Simulation summary

Gd$_{2}$TeO$_{6}$ (P2$_{1}$2$_{1}$2$_{1}$) was studied in HSE06 hybrid DFT, where its calculated bandgap equals 5.10 eV.

Cs$_{2}$Zn$_{3}$RhF$_{12}$ (R$\bar{3}$m) was studied in HSE06 hybrid DFT, where its calculated bandgap equals 1.22 eV.

Within HSE06 hybrid DFT, Ag$_{2}$AlF$_{5}$ (Cmcm) is found to have a calculated bandgap of 3.40 eV.

CsNaHgF$_{6}$ (P312) was studied in r2SCAN meta-GGA, where its calculated bandgap equals 1.27 eV.

K3Ni(CO3)(PO4) (Pmmn) was studied in HSE06 hybrid DFT, where its calculated bandgap equals 5.61 eV.

Within HSE06 hybrid DFT, KEu$_{4}$S$_{5}$ (C2/m) is found to have a calculated bandgap of 0.00 eV.

Within HSE06 hybrid DFT, Ce$_{3}$ReN$_{6}$ (Cmc2$_{1}$) is found to have a calculated bandgap of 0.00 eV.

Na2NiPdH6 (Fm-3m) was studied in HSE06 hybrid DFT, where its calculated bandgap equals 0.00 eV.

Within r2SCAN+rVV10, Tl2Ag2UTe4 (C2/m) is found to have a calculated bandgap of 0.51 eV.

K$_{2}$CoBr$_{2}$F$_{2}$ (C2/m) was studied in r2SCAN+U, where its calculated bandgap equals 3.53 eV.

Fr$_{2}$KTlCl$_{6}$ (Fm$\bar{3}$m) was studied in HSE06 hybrid DFT, where its calculated bandgap equals 3.73 eV.

Within r2SCAN meta-GGA, CaNb(PO$_{4}$)$_{2}$ (C2/m) is found to have a calculated bandgap of 0.99 eV.

Within HSE06 hybrid DFT, BaCu(SO4)2 (P-1) is found to have a calculated bandgap of 4.10 eV.

TlTbMgBr6 (P-31c) was studied in HSE06 hybrid DFT (remark: 4f levels left out), where its calculated bandgap equals 4.47 eV.

CuAg$_{3}$Au$_{4}$ (I4/mmm) was studied in HSE06 hybrid DFT, where its calculated bandgap equals 0.00 eV.

K$_{2}$CaHgCl$_{6}$ (R3) was studied in HSE06 hybrid DFT, where its calculated bandgap equals 4.20 eV.

Within HSE06 hybrid DFT, C16H15Br3S2 (P-1) is found to have a calculated bandgap of 3.41 eV.

Within HSE06 hybrid DFT, Y$_{2}$Co$_{2}$O$_{7}$ (R$\bar{3}$) is found to have a calculated bandgap of 1.97 eV.

Within HSE06 hybrid DFT, BaTi6O12 (P-1) is found to have a calculated bandgap of 1.29 eV.

LaGdZr2O7 (Imma) was studied in HSE06 hybrid DFT, where its calculated bandgap equals 5.09 eV.

CrRu$_{5}$Al$_{4}$ (P4/mmm) was studied in r2SCAN meta-GGA, where its calculated bandgap equals 0.00 eV.

As measured, LiZnN (F-43m) has a band gap of 1.98 eV (photoacoustic spectroscopy). Within GW (G₀W₀@r2SCAN), half-Heusler LiZnN is found to have a calculated bandgap of 2.00 eV.

Within HSE06 hybrid DFT, BaCuInS$_{3}$ (Cmcm) is found to have a calculated bandgap of 1.44 eV.

ZrSBr (Pmmn) was studied in HSE06 hybrid DFT, where its calculated bandgap equals 0.00 eV.